Simulation summary

Formula; Symmetry; Case; Theory; Volume [Å³/atom]; observed
ClGePYb; R3m, rhombohedral; +1.6% biaxial strain in the (0001) plane; rev-vdW-DF2; 24.2; -
AuGa2; Fm-3m, cubic; -; LAK; 20.0; volume 18.57 Å³/atom (diffraction)